First-principles data

compound & symmetry & system & expt. & functional & remark & result \\
\hline
FeTeCl7 & P1 & at 2 GPa & - & r²SCAN+D3(BJ) & doubtful & hole effective mass (harmonic mean over directions) 1.997 mₑ \\
CaSnTe2 & P4/mmm & - & - & vdW-DF-cx & doubtful: the differences between the cells may be largely numerical noise or rounding & elastic tensor component C44 8.86 GPa \\
La₂Pt₄GaAl₃ & P4̄m2, no. 115 & - & - & PET-OMat-S (machine-learned potential) & without LO-TO splitting & ω_max(Γ) 337 cm⁻¹ \\
WMo3S7Te & P3m1 & - & - & rev-vdW-DF2 & - & ΔE_f -0.9 eV/atom \\
MnGa₂Al₆ & P6̄, no. 174 & - & - & SOGGA & - & D(E) averaged from about 0.4 eV below to about 0.4 eV above E_F 0.414 states/eV per atom; total energy minus that of the P6̄2m configuration in which 0% of pairs are unlike 66.80 meV per atom \\
AlTeS & P2₁/c, no. 14 & lattice fixed to that of InTeS & - & GGA-PBEsol & - & D(E) averaged from about 0.4 eV below to about 0.4 eV above E_F 0.209 states/eV per atom \\
NpOSe & P4/nmm, no. 129 & uniaxial strain ∥ [100]: +2.4% & - & TASK & doubtful & D(E) averaged from about 0.2 eV below to about 0.2 eV above E_F 0.857 states/eV per atom; spin polarization P close to the Fermi level 98.50 % \\
HfNbPtS₆ & P3m1, no. 156 & biaxially strained by -4.5% in the (0001) plane & - & rev-vdW-DF2 & - & mean atomic volume 19 Å^3/atom \\
Hf₂SnGeO₈ & I4̄m2, no. 119 & [110]–[001] shear strain: +0.75% & - & GGA-PBEsol & - & total energy per atom referenced to zero strain 0.140 meV per atom; τ 0.492 GPa \\
VCo₅Ga₆ & Immm, no. 71 & biaxially strained by +1% in the (010) plane & - & r²SCAN & - & net spin moment 0.4 Bohr magnetons per atom \\
Na2AgAuTe2 & P-6m2 & - & - & r²SCAN & - & mean atomic volume 27 Å^3/atom \\
rock salt HgO & - & - & HgO (Imm2): volume = 16.13 Å³/atom (diffraction) & r²SCAN & - & mean atomic volume 14 Å^3/atom \\
Al3InS4F4 & P3m1 & - & - & HSE06+D3 & doubtful: two programs disagree under rVV10 & cell parameter along the c axis 5.050 Å \\
Rb₂ZrClBr₅ & I4mm, no. 107 & - & - & SCAN+rVV10 & - & strong-absorption onset (α = 10 μm⁻¹) 3.396 eV; optical reflectivity at a wavelength of 589 nm 12.01 %; refractive index at 589 nm 2.061; optical constant k at λ = 589 nm 0.000; refractive index at 193 nm 2.013; optical constant k at λ = 193 nm 0.737 \\
D1a MoNi₄ & - & biaxially strained by -1% in the (110) plane & - & r²SCAN & - & D(E) averaged from about 0.2 eV below to about 0.2 eV above E_F 0.952 states/eV per atom; total energy per atom referenced to zero strain 2.665 meV per atom; average of the two in-plane principal stresses (tension taken as positive) -3.683 GPa \\
Ga₂Sn₄BiAs & Aem2, no. 39 & biaxially strained by +3.6% in the (001) plane & - & LDA & - & calculated band gap 0.0 eV \\
AgHg₂GaSe₂S₂ & P1, no. 1 & - & - & r²SCAN & - & mean atomic volume 25 Å^3/atom \\
Mg2Zr2CoPdIn2 & P-4m2 & - & - & GGA-PBEsol & - & D(E) averaged from about 0.2 eV below to about 0.2 eV above E_F 0.391 states/eV per atom \\
simple cubic Sn & - & - & Sn (I41/amd): Poisson's ratio = 0.36; Sn (β, I41/amd): shear modulus = 18.4 GPa (293 K), Young's modulus = 49.9 GPa (293 K) & PBEsol+D3(BJ) & - & D(E) averaged from about 0.2 eV below to about 0.2 eV above E_F 0.542 states/eV per atom; G_H 17.19 GPa; Young's modulus (Voigt–Reuss–Hill average) 47.13 GPa; elastic tensor component C44 2.55 GPa; Poisson's ratio from the Hill-averaged bulk and shear moduli 0.371 \\
Ru7Pt & Fmm2 & -1% uniaxial strain along [010] & - & GFN1-xTB (tight binding) & - & total energy per atom referenced to zero strain 1.267 meV per atom; uniaxial stress (tension positive) -3.419 GPa \\
Co₄Ni₃Ga & I4/mmm, no. 139 & biaxially strained by +0.5% in the (001) plane & - & GGA-PBEsol & - & mean atomic volume 11 Å^3/atom \\
SrRuAl₂ & Cmcm, no. 63 & - & - & r²SCAN & - & ΔE_f -0.4 eV/atom \\
Hf₃NbO₈ & P4̄m2, no. 115 & biaxially strained by -0.75% in the (001) plane & - & rev-vdW-DF2 & doubtful: the average over energy may be far from the value at the Fermi level itself, and can even change the other way & D(E) averaged from about 0.4 eV below to about 0.4 eV above E_F 0.313 states/eV per atom \\
VTa₃B₄ & Pmm2, no. 25 & - & - & MACE-MPA-0 (machine-learned potential) & - & ΔE_f -0.8 eV/atom \\